Simulation summary

| crystal | space group | system | expt. | functional | remark | result |
|---|---|---|---|---|---|---|
| Ca2SbVO6 | No. 14 | - | - | LAK | - | DOS within ~0.4 eV of EF 0.176 states/eV per atom; DOS spin polarization near EF 70.77 %; largest atomic spin magnetic moment 1.689 μB |
| SrTiNi2P2 | No. 160 | - | - | PET-OMat-S (machine-learned potential) | - | C44 33.16 GPa; Voigt-Reuss-Hill Poisson ratio ν_VRH 0.303; longitudinal sound velocity vl (polycrystalline) 5.492 km s⁻¹; polycrystalline shear wave velocity 2.917 km s⁻¹; Debye temperature (elastic) 374.8 K |
| GeC2O6 | No. 5 | - | - | MACE-MPA-0 (machine-learned potential) | without LO-TO splitting | maximum zone-center phonon frequency (no LO-TO splitting) 1063 1/cm |
| Ag6ZnSn | No. 25 | - | - | GGA-PBEsol | - | DOS within ~0.2 eV of EF 0.326 states/eV per atom; GH 27.58 GPa; E_VRH 76.19 GPa; Voigt-Reuss-Hill Poisson ratio ν_VRH 0.381; longitudinal sound velocity vl (polycrystalline) 3.772 km s⁻¹; polycrystalline shear wave velocity 1.651 km s⁻¹ |
| TlCuAl2O4 | No. 187 | - | - | GGA-PBE | - | mass density 6.786 g cm⁻³; mean nearest-neighbor separation 1.973 angstrom; a-axis lattice constant 2.943 angstrom; cell length c 12.59 angstrom; average Tl-site bond length (2 nearest neighbors) 2.532 angstrom |
| LiCNS | No. 186 | - | - | GGA-PBEsol | - | heat of formation -0.35 eV per atom |
| BaCoSO | Cmcm | +1% biaxial strain in the (100) plane | unstrained BaCoSO (Cmcm): band gap 1.3 eV (single crystal, 295 K, optical conductivity from reflectance) | GGA-PBE | - | computed energy band gap 0.00 eV |
| In6AlAs4Sb3 | No. 44 | -0.5% biaxial strain in the (001) plane | - | DFT-LDA | - | volume per atom 29.2 Å^3/atom |